Computed values

Within Boltzmann equation in r²SCAN, Li2ZnSnS4 (Pc) is found to have an off-diagonal share of the lattice thermal conductivity at 300 K from r2SCAN Boltzmann transport of 1.62 %, a ratio of κL in the most conductive direction to that in the least conductive at 300 K (Boltzmann transport, r²SCAN) of 1.28, a lowest principal lattice thermal conductivity at 300 K from the phonon Boltzmann equation with r2SCAN force constants of 6.91 W/mK, a mean phonon Γ/ω (r2SCAN, 300 K) of 1.2 % and a r2SCAN BTE lattice thermal conductivity at 300 K, averaged over x, y and z of 7.81 W/mK.
NbTiYO6 (P21/c, #14) was studied in Boltzmann equation in r²SCAN, where its off-diagonal share of the lattice thermal conductivity at 300 K from r2SCAN Boltzmann transport equals 13.29 %, its ratio of κL in the most conductive direction to that in the least conductive at 300 K (Boltzmann transport, r²SCAN) equals 1.69, its lowest principal lattice thermal conductivity at 300 K from the phonon Boltzmann equation with r2SCAN force constants equals 3.56 W/mK, its mean phonon Γ/ω at 300 K (r2SCAN BTE) equals 1.97 % and its average lattice thermal conductivity at 300 K (r2SCAN) equals 4.75 W/mK.
Within Boltzmann equation in r²SCAN, Al2GeSe (I-42d) is found to have an off-diagonal share of the lattice thermal conductivity at 300 K from r2SCAN Boltzmann transport of 1.15 %, a lattice thermal conductivity anisotropy κ_max/κ_min at 300 K (r2SCAN) of 1.06, a lattice thermal conductivity along the least conductive direction at 300 K (r2SCAN) of 21.59 W/mK, a mean phonon Γ/ω (r2SCAN, 300 K) of 0.8 % and a r2SCAN BTE lattice thermal conductivity at 300 K, averaged over x, y and z of 22.41 W/mK.
marcasite-type RuAs2 (Pnnm) was studied in Boltzmann equation in r²SCAN, where its off-diagonal share of the lattice thermal conductivity at 300 K from r2SCAN Boltzmann transport equals 0.25 %, its ratio of κL in the most conductive direction to that in the least conductive at 300 K (Boltzmann transport, r²SCAN) equals 1.10, its lowest principal lattice thermal conductivity at 300 K from the phonon Boltzmann equation with r2SCAN force constants equals 33.49 W/mK, its mean phonon Γ/ω at 300 K (r2SCAN BTE) equals 0.26 % and its average lattice thermal conductivity at 300 K (r2SCAN) equals 34.6 W/mK. Experimentally, it has a thermal conductivity of 16 W/(m K) (polycrystal, 295 K, laser flash).
alpha-Ga4GeO8 (C2/m, #12) was studied in Boltzmann equation in r²SCAN, where its off-diagonal share of the lattice thermal conductivity at 300 K from r2SCAN Boltzmann transport equals 2.36 %, its ratio of κL in the most conductive direction to that in the least conductive at 300 K (Boltzmann transport, r²SCAN) equals 2.42, its lowest principal lattice thermal conductivity at 300 K from the phonon Boltzmann equation with r2SCAN force constants equals 9.31 W/mK, its mean phonon Γ/ω at 300 K (r2SCAN BTE) equals 1.39 %, its r2SCAN BTE lattice thermal conductivity at 300 K, averaged over x, y and z equals 15.01 W/mK and its direction-averaged κL (r2SCAN, 300 K, 20 nm grains) equals 5.41 W/mK.
spinel Sc2MgTe4 was studied in Boltzmann equation in r²SCAN, where its off-diagonal share of the lattice thermal conductivity at 300 K from r2SCAN Boltzmann transport equals 3.88 %, its ratio of κL in the most conductive direction to that in the least conductive at 300 K (Boltzmann transport, r²SCAN) equals 1.00, its lowest principal lattice thermal conductivity at 300 K from the phonon Boltzmann equation with r2SCAN force constants equals 4.05 W/mK, its mean phonon Γ/ω at 300 K (r2SCAN BTE) equals 1.43 % and its average lattice thermal conductivity at 300 K (r2SCAN) equals 4.05 W/mK.
Within Boltzmann equation in r²SCAN, Ra3Ga3N5 (C2/c) is found to have an off-diagonal share of the lattice thermal conductivity at 300 K from r2SCAN Boltzmann transport of 23.19 % and a mean phonon Γ/ω (r2SCAN, 300 K) of 2.2 %.
Within Boltzmann equation in r²SCAN, ScPr3O6 (R-3, #148) is found to have an off-diagonal share of the lattice thermal conductivity at 300 K from r2SCAN Boltzmann transport of 5.35 %, a ratio of κL in the most conductive direction to that in the least conductive at 300 K (Boltzmann transport, r²SCAN) of 1.15, a lattice thermal conductivity along the least conductive direction at 300 K (r2SCAN) of 6.79 W/mK, a mean phonon Γ/ω at 300 K (r2SCAN BTE) of 1.99 % and a r2SCAN BTE lattice thermal conductivity at 300 K, averaged over x, y and z of 7.45 W/mK.
Within Boltzmann equation in r²SCAN, spinel Rh2ZnO4 is found to have an off-diagonal share of the lattice thermal conductivity at 300 K from r2SCAN Boltzmann transport of 0.79 %, a ratio of κL in the most conductive direction to that in the least conductive at 300 K (Boltzmann transport, r²SCAN) of 1.00, a lowest principal lattice thermal conductivity at 300 K from the phonon Boltzmann equation with r2SCAN force constants of 52.40 W/mK, a mean phonon Γ/ω at 300 K (r2SCAN BTE) of 0.34 % and an average lattice thermal conductivity at 300 K (r2SCAN) of 52.4 W/mK.
Within Boltzmann equation in r²SCAN, thortveitite-type In2Si2O7 is found to have an off-diagonal share of the lattice thermal conductivity at 300 K from r2SCAN Boltzmann transport of 3.00 %, a ratio of κL in the most conductive direction to that in the least conductive at 300 K (Boltzmann transport, r²SCAN) of 1.39, a lowest principal lattice thermal conductivity at 300 K from the phonon Boltzmann equation with r2SCAN force constants of 7.82 W/mK, a mean phonon Γ/ω at 300 K (r2SCAN BTE) of 1.60 % and an average lattice thermal conductivity at 300 K (r2SCAN) of 9.3 W/mK.
Nb8RaO14 (Pbam, #55) was studied in Boltzmann equation in r²SCAN, where its off-diagonal share of the lattice thermal conductivity at 300 K from r2SCAN Boltzmann transport equals 7.29 %, its ratio of κL in the most conductive direction to that in the least conductive at 300 K (Boltzmann transport, r²SCAN) equals 1.40, its lowest principal lattice thermal conductivity at 300 K from the phonon Boltzmann equation with r2SCAN force constants equals 5.23 W/mK, its mean phonon Γ/ω at 300 K (r2SCAN BTE) equals 1.29 % and its r2SCAN BTE lattice thermal conductivity at 300 K, averaged over x, y and z equals 6.10 W/mK.
Within Boltzmann equation in r²SCAN, Ag2Sr5O8 (I4/mmm, #139) is found to have an off-diagonal share of the lattice thermal conductivity at 300 K from r2SCAN Boltzmann transport of 9.39 %, a ratio of κL in the most conductive direction to that in the least conductive at 300 K (Boltzmann transport, r²SCAN) of 1.18, a lowest principal lattice thermal conductivity at 300 K from the phonon Boltzmann equation with r2SCAN force constants of 4.24 W/mK, a mean phonon Γ/ω at 300 K (r2SCAN BTE) of 2.75 % and an average lattice thermal conductivity at 300 K (r2SCAN) of 4.49 W/mK.
AlHg2AgS4 (I-4, #82) was studied in Boltzmann equation in r²SCAN, where its off-diagonal share of the lattice thermal conductivity at 300 K from r2SCAN Boltzmann transport equals 31.72 %, its ratio of κL in the most conductive direction to that in the least conductive at 300 K (Boltzmann transport, r²SCAN) equals 1.17, its lowest principal lattice thermal conductivity at 300 K from the phonon Boltzmann equation with r2SCAN force constants equals 0.41 W/mK, its mean phonon Γ/ω at 300 K (r2SCAN BTE) equals 7.00 % and its r2SCAN BTE lattice thermal conductivity at 300 K, averaged over x, y and z equals 0.45 W/mK.
Within Boltzmann equation in r²SCAN, Hf5K4O12 (P-3m1, #164) is found to have an off-diagonal share of the lattice thermal conductivity at 300 K from r2SCAN Boltzmann transport of 13.40 %, a ratio of κL in the most conductive direction to that in the least conductive at 300 K (Boltzmann transport, r²SCAN) of 1.44, a lowest principal lattice thermal conductivity at 300 K from the phonon Boltzmann equation with r2SCAN force constants of 3.11 W/mK, a mean phonon Γ/ω at 300 K (r2SCAN BTE) of 2.77 % and an average lattice thermal conductivity at 300 K (r2SCAN) of 4.01 W/mK.
Within Boltzmann equation in r²SCAN+rVV10, tetragonal ZrOS (P4/nmm, #129) is found to have an off-diagonal share of the lattice thermal conductivity at 300 K from r2SCAN Boltzmann transport of 1.24 %, a ratio of κL in the most conductive direction to that in the least conductive at 300 K (Boltzmann transport, r²SCAN) of 1.77, a lowest principal lattice thermal conductivity at 300 K from the phonon Boltzmann equation with r2SCAN force constants of 11.82 W/mK, a mean phonon Γ/ω at 300 K (r2SCAN BTE) of 0.85 % and an isotropically averaged lattice contribution to the thermal conductivity at 300 K (vdW-corrected r2SCAN) of 17.87 W/mK.
Within Boltzmann equation in r²SCAN+rVV10, MgCd2Se3 (Imm2) is found to have an off-diagonal share of the lattice thermal conductivity at 300 K from r2SCAN Boltzmann transport of 1.63 %, a ratio of κL in the most conductive direction to that in the least conductive at 300 K (Boltzmann transport, r²SCAN) of 1.35, a lattice thermal conductivity along the least conductive direction at 300 K (dispersion-corrected r2SCAN) of 4.18 W/mK, a mean phonon Γ/ω at 300 K (r2SCAN BTE) of 1.76 % and a r2SCAN BTE lattice thermal conductivity at 300 K, averaged over x, y and z of 4.94 W/mK.
Within Boltzmann equation in r²SCAN, clinopyroxene MgCaSi2O6 is found to have an off-diagonal share of the lattice thermal conductivity at 300 K from r2SCAN Boltzmann transport of 7.13 %, a lattice thermal conductivity anisotropy κ_max/κ_min at 300 K (r2SCAN) of 1.76, a lattice thermal conductivity along the least conductive direction at 300 K (r2SCAN) of 5.95 W/mK, a mean phonon Γ/ω (r2SCAN, 300 K) of 1.2 % and a r2SCAN BTE lattice thermal conductivity at 300 K, averaged over x, y and z of 7.74 W/mK. Experimentally, it has a thermal conductivity of 4.27 W/(m K) (diopside, polycrystal, 293 K, natural aggregate, density 3.24 g/cm3).
Within Boltzmann equation in r²SCAN, Gd3SbO7 (Cmcm, #63) is found to have an off-diagonal share of the lattice thermal conductivity at 300 K from r2SCAN Boltzmann transport of 28.00 % and a mean phonon Γ/ω at 300 K (r2SCAN BTE) of 7.60 %.
CuCd2GaTe4 (I-42m) was studied in Boltzmann equation in r²SCAN+rVV10, where its off-diagonal share of the lattice thermal conductivity at 300 K from r2SCAN Boltzmann transport equals 2.36 %, its ratio of κL in the most conductive direction to that in the least conductive at 300 K (Boltzmann transport, r²SCAN) equals 1.19, its lowest principal lattice thermal conductivity at 300 K from the phonon Boltzmann equation with r2SCAN force constants equals 3.80 W/mK, its r2SCAN+vdW average phonon linewidth-to-frequency ratio at 300 K equals 1.8 % and its r2SCAN BTE lattice thermal conductivity at 300 K, averaged over x, y and z equals 4.29 W/mK.
HgLi2SiTe4 (I-42m, #121) was studied in Boltzmann equation in r²SCAN, where its off-diagonal share of the lattice thermal conductivity at 300 K from r2SCAN Boltzmann transport equals 5.15 %, its ratio of κL in the most conductive direction to that in the least conductive at 300 K (Boltzmann transport, r²SCAN) equals 1.42, its lattice thermal conductivity along the least conductive direction at 300 K (r2SCAN) equals 1.20 W/mK, its mean phonon Γ/ω at 300 K (r2SCAN BTE) equals 2.94 % and its r2SCAN BTE lattice thermal conductivity at 300 K, averaged over x, y and z equals 1.54 W/mK.
Within Boltzmann equation in r²SCAN, FeMnY2O6 (P21/c, #14) is found to have an off-diagonal share of the lattice thermal conductivity at 300 K from r2SCAN Boltzmann transport of 16.38 % and a mean phonon Γ/ω at 300 K (r2SCAN BTE) of 3.11 %.
NbCuO3 (C2/m, #12) was studied in Boltzmann equation in r²SCAN, where its off-diagonal share of the lattice thermal conductivity at 300 K from r2SCAN Boltzmann transport equals 30.01 %, its ratio of κL in the most conductive direction to that in the least conductive at 300 K (Boltzmann transport, r²SCAN) equals 2.18, its lowest principal lattice thermal conductivity at 300 K from the phonon Boltzmann equation with r2SCAN force constants equals 1.14 W/mK, its mean phonon Γ/ω at 300 K (r2SCAN BTE) equals 6.01 %, its r2SCAN BTE lattice thermal conductivity at 300 K, averaged over x, y and z equals 1.67 W/mK and its direction-averaged κL (r2SCAN, 300 K, 50 nm grains) equals 1.3 W/mK.
SnCdCu2TeSe3 (Cm, #8) was studied in Boltzmann equation in r²SCAN+rVV10, where its off-diagonal share of the lattice thermal conductivity at 300 K from r2SCAN Boltzmann transport equals 3.00 % and its r2SCAN+vdW average phonon linewidth-to-frequency ratio at 300 K equals 3.7 %.
Within Boltzmann equation in r²SCAN, Ga2MgN2 (R-3m, #166) is found to have an off-diagonal share of the lattice thermal conductivity at 300 K from r2SCAN Boltzmann transport of 0.72 %, a ratio of κL in the most conductive direction to that in the least conductive at 300 K (Boltzmann transport, r²SCAN) of 1.00, a lowest principal lattice thermal conductivity at 300 K from the phonon Boltzmann equation with r2SCAN force constants of 22.98 W/mK, a mean phonon Γ/ω at 300 K (r2SCAN BTE) of 1.38 % and a r2SCAN BTE lattice thermal conductivity at 300 K, averaged over x, y and z of 23.02 W/mK.